crystal & symmetry & case & theory & result & measured \\
\hline
MoS2 & - & 2D slab & r2SCAN & electronic density of states near the Fermi level (within about 0.2 eV) 0.450 states/eV per atom & - \\
ordered PbS0.5Te0.5 & #166 & biaxial ε_∥ = +1%, (11-20) plane & PBEsol & (11-20) out-of-plane strain -0.742 % & - \\
Mg2LiSc3In2 & #115 & - & PBEsol & E_form -0.30 eV per atom & - \\
Al2PSb & P4/mmm & - & PET-OMat-S (machine-learned potential) & V/N 20.3 Å^3/atom & - \\
CdZn2S3 & #146 & biaxial ε_∥ = -2%, (0001) plane & PET-MAD-S 1.6 (machine-learned potential) & V/N 20.9 Å^3/atom & - \\
ordered Ge0.25Si0.75 & #44 & biaxial ε_∥ = +0.5%, (010) plane & GFN1-xTB (tight binding) & V/N 22.7 Å^3/atom & - \\
CdGaGeH & #156 & - & PBE & V/N 18.7 Å^3/atom & - \\
AlBAs2 & #25 & - & optB86b-vdW & hole conductivity effective mass (directional harmonic mean) 0.468 m0 & - \\
Hg8S3Se3Te2 & #156 & - & r2SCAN+D3(BJ)-ATM & E_form -0.21 eV per atom & - \\
CdBi4Te7 & P-3m1 & on the lattice of GeBi4Te7 & revPBE & calculated E_g^dir 0.415 eV & - \\
ordered Hf0.25Zr0.75O2 & #38 & - & PBEsol & calculated E_g^dir 4.125 eV & - \\
15R-SiC & - & - & r2SCAN & lattice parameter a 3.078 angstrom; cell length c 37.77 angstrom; ρ 3.222 g cm⁻³; mean nearest-neighbour (NN) spacing 1.885 angstrom; d_min(C–first shell) 1.884 angstrom; longest C bond length in the first coordination shell 1.894 angstrom & a = 3.08, c = 37.82 Å (15R), density 3.21 g/cm³ (15R) \\
orthorhombic NaOH & - & - & PBEsol & ρ 2.112 g cm⁻³; mean nearest-neighbour (NN) spacing 1.427 angstrom; lattice parameter a 3.416 angstrom; cell length b 10.89 angstrom; cell length c 3.379 angstrom; minimum Na–neighbor distance d_min 2.314 angstrom & density 2.03 g/cm³, a = 3.404 Å (alpha, orthorhombic, 300 K, Cmcm setting, synchrotron powder X-ray diffraction, on the paper's own axes) \\
CuBi & P63/mmc & +2.4% uniaxial strain along [1-100] & PET-MAD-S 1.6 (machine-learned potential) & wavenumber of the lowest-lying optical phonon at the Brillouin zone centre (negative if imaginary) 53.17 cm-1 & - \\
ZrNb5CN5 & #156 & at p = 8 GPa & WC & electronic density of states near the Fermi level (within about 0.4 eV) 0.409 states/eV per atom & - \\
CaCu2Si2 & #139 & at p = 4 GPa & PBEsol & electronic density of states near the Fermi level (within about 0.2 eV) 0.297 states/eV per atom & - \\